{"compound": "ZrTi₇N₈", "space_group": "P2/m", "method": "MACE-MPA-0 (machine-learned potential)", "remark": "without LO-TO splitting", "highest phonon wavenumber at q = 0 (without LO–TO splitting) [cm^-1]": 591}
{"compound": "rock-salt titanium(III) nitride", "method": "PET-OMat-S (machine-learned potential)", "remark": "without LO-TO splitting", "highest phonon wavenumber at q = 0 (without LO–TO splitting) [cm^-1]": 487}
{"compound": "2H-elemental silicon", "method": "revPBE", "remark": "without LO-TO splitting", "highest phonon wavenumber at q = 0 (without LO–TO splitting) [cm^-1]": 495, "lab value": "highest zone-centre phonon = 516 cm⁻¹ (4-layer polytype, powder, Raman at room temperature)"}
{"compound": "WMoS2Se2", "system": "sheet, +1.6% biaxial strain in its plane", "method": "PET-OMAD-S (machine-learned potential)", "remark": "without LO-TO splitting", "highest phonon wavenumber at q = 0 (without LO–TO splitting) [cm^-1]": 422}
{"compound": "LaZnPO", "space_group": "P4/nmm", "method": "PW91", "remark": "without LO-TO splitting", "highest phonon wavenumber at q = 0 (without LO–TO splitting) [cm^-1]": 458}
{"compound": "CoNiAl₂", "space_group": "P4/mmm", "method": "DFT-LDA", "remark": "without LO-TO splitting", "highest phonon wavenumber at q = 0 (without LO–TO splitting) [cm^-1]": 399}
{"compound": "InAlAsP", "space_group": "P3m1", "method": "DFT-LDA", "remark": "without LO-TO splitting", "highest phonon wavenumber at q = 0 (without LO–TO splitting) [cm^-1]": 414}
{"compound": "TiW", "space_group": "Pm3̄m", "system": "uniaxial strain ε = -2.4% along [111]", "method": "r²SCAN", "remark": "without LO-TO splitting", "highest phonon wavenumber at q = 0 (without LO–TO splitting) [cm^-1]": 257}
{"compound": "NbS₂ (niobium(IV) sulfide)", "space_group": "P3̄m1", "method": "vdW-DF-C09", "remark": "without LO-TO splitting", "highest phonon wavenumber at q = 0 (without LO–TO splitting) [cm^-1]": 402, "lab value": "NbS2 (3-layer polytype, R3m): highest zone-centre phonon = 450 cm⁻¹ (Raman spectroscopy)"}
{"compound": "TaN (tantalum(III) nitride)", "space_group": "P6₃/mmc", "method": "GGA-PBE", "remark": "without LO-TO splitting", "highest phonon wavenumber at q = 0 (without LO–TO splitting) [cm^-1]": 651}
{"compound": "ZrTiO₄ (zirconium titanate)", "space_group": "Pmma", "method": "GGA-PBEsol", "remark": "without LO-TO splitting", "highest phonon wavenumber at q = 0 (without LO–TO splitting) [cm^-1]": 673, "lab value": "ZrTiO4 (zirconium titanate, Zr/Ti disordered, Pbcn): highest zone-centre phonon = 790 cm⁻¹ (powder, Raman spectroscopy)"}
{"compound": "InN", "space_group": "F-43m", "system": "-0.8% biaxial strain in the (001) plane", "method": "GGA-PBE", "remark": "without LO-TO splitting", "highest phonon wavenumber at q = 0 (without LO–TO splitting) [cm^-1]": 443, "lab value": "InN (F-43m): highest zone-centre phonon = 457 cm⁻¹ (film, Raman scattering)"}
{"compound": "CdBr₂ (cadmium dibromide)", "system": "free-standing 2D crystal", "method": "GGA-PBEsol", "remark": "without LO-TO splitting", "highest phonon wavenumber at q = 0 (without LO–TO splitting) [cm^-1]": 178}
{"compound": "CsCl-type CsBr", "space_group": "Pm-3m", "method": "PET-OMat-S (machine-learned potential)", "remark": "without LO-TO splitting", "highest phonon wavenumber at q = 0 (without LO–TO splitting) [cm^-1]": 54, "lab value": "highest zone-centre phonon = 76.39 cm⁻¹ (measured phonon dispersion)"}
{"compound": "In₂AsP", "space_group": "P4̄m2", "system": "uniaxial strain ε = -1% along [001]", "method": "GFN1-xTB (tight binding)", "remark": "without LO-TO splitting", "highest phonon wavenumber at q = 0 (without LO–TO splitting) [cm^-1]": 329}
{"compound": "Co2AlNi", "space_group": "P-6m2", "method": "EAM (force field)", "remark": "doubtful: it relaxed to a cell whose proportions differ from the given one's by over 8%; without LO-TO splitting", "highest phonon wavenumber at q = 0 (without LO–TO splitting) [cm^-1]": 316}
{"compound": "CaCl2", "space_group": "R-3m", "system": "on the lattice of CdCl2", "method": "PBE+D3(BJ)", "remark": "without LO-TO splitting", "highest phonon wavenumber at q = 0 (without LO–TO splitting) [cm^-1]": 285}
{"compound": "rutile MgF2", "space_group": "P42/mnm", "system": "started as Pnnm", "method": "DFT-LDA", "remark": "without LO-TO splitting", "highest phonon wavenumber at q = 0 (without LO–TO splitting) [cm^-1]": 532, "lab value": "highest zone-centre phonon = 511.2 cm⁻¹ (rutile, single crystal, 300 K, Raman spectroscopy)"}
{"compound": "B2 AuZn", "system": "ε_biax = +1% in the (001) plane", "method": "GGA-PBE", "remark": "without LO-TO splitting", "highest phonon wavenumber at q = 0 (without LO–TO splitting) [cm^-1]": 132}
{"compound": "4H-germanium", "space_group": "P6₃/mmc", "system": "ε_biax = -4.5% in the (0001) plane", "method": "Tersoff (force field)", "remark": "without LO-TO splitting", "highest phonon wavenumber at q = 0 (without LO–TO splitting) [cm^-1]": 369, "lab value": "unstrained Ge (diamond, Fd-3m): highest zone-centre phonon = 300.6 cm⁻¹ (Raman)"}
{"compound": "Al4TeSeS2", "system": "sheet", "method": "SevenNet-l3i5 (machine-learned potential)", "remark": "without LO-TO splitting", "highest phonon wavenumber at q = 0 (without LO–TO splitting) [cm^-1]": 512}
{"compound": "MgCdW₂O₆", "space_group": "Pmn2₁", "method": "PET-OMAD-S (machine-learned potential)", "remark": "without LO-TO splitting", "highest phonon wavenumber at q = 0 (without LO–TO splitting) [cm^-1]": 719}
{"compound": "Cd₂Hg₃S₃Se₂", "space_group": "R3m", "method": "PET-OMAD-S (machine-learned potential)", "remark": "without LO-TO splitting", "highest phonon wavenumber at q = 0 (without LO–TO splitting) [cm^-1]": 273}
{"compound": "NaGe3", "space_group": "Pm-3m", "method": "PET-OMAD-S (machine-learned potential)", "remark": "without LO-TO splitting", "highest phonon wavenumber at q = 0 (without LO–TO splitting) [cm^-1]": 235}